Y2PdAuAl4 (Amm2) by PET-OMat-S (machine-learned potential) => volume 19 Å³/atom
InGa3Al2N6 (C222) by PET-OMAD-S+D3(BJ) (machine-learned potential) => volume 11 Å³/atom
HfSn2S6 (R-3), pressurized to 1.5 GPa by optB88-vdW => volume 22 Å³/atom
Mn2CoGe (F-43m), uniaxial strain ε = +1.5% along [001] by PBEsol (remark: doubtful) => volume 11 Å³/atom
ordered Ge0.25Si0.75 (P2/m) by PET-OMat-S (machine-learned potential) => volume 21 Å³/atom
Cs2MoF5 (P4/mmm) by r2SCAN+D3(BJ)-ATM (remark: not the ground state) => volume 23 Å³/atom
InSn3C3N (Pm) by PBEsol => volume 16 Å³/atom
Y4RuCo (I422) by r2SCAN+rVV10 => volume 24 Å³/atom
InNbS4 (P2/c) by PBEsol => volume 21 Å³/atom
Cu2CoCrO4 (C2/m), -2.4% equibiaxial strain in (001) by PBEsol => volume 10 Å³/atom
WSTe (R3m), -1% equibiaxial strain in (0001) by r2SCAN+D3(BJ) => volume 21 Å³/atom
MgPb4S5 (R3m) by HSE06 => volume 32 Å³/atom
NaGaIn2Cl6 (R-3) by r2SCAN+SOC => volume 26 Å³/atom
cobalt hexafluorozirconate (R-3), pressurized to 3 GPa by HSE06 => volume 13 Å³/atom [experiment: CoZrF6 (Fm-3m) at ambient pressure: volume = 15.93 Å³/atom (diffraction)]
Mg2Zn3S3Te2 (R3m), uniaxial strain ε = +2% along [1-100] by HSE06 => volume 25 Å³/atom
MoNi5 (Cmmm) by r2SCAN => volume 11 Å³/atom
SrCa3Mg6Ga2 (R3m) by PET-OMat-S (machine-learned potential) => volume 27 Å³/atom
AgAl5 (P1) by PBEsol => volume 16 Å³/atom
BaW2O6 (C2/m) by HISS+SOC => volume 15 Å³/atom
NbMo7C4 (P3m1) by HSE06 => volume 12 Å³/atom
Ir4Se3SF4 (R3m) by vdW-DF3-opt1 => volume 17 Å³/atom
LaCr2Si2C (P4/mmm) by HSE06 => volume 14 Å³/atom
Cs6OS2 (P-3m1) by optPBE-vdW => volume 37 Å³/atom
MgZn2CdS3Se (Cm) by r2SCAN => volume 22 Å³/atom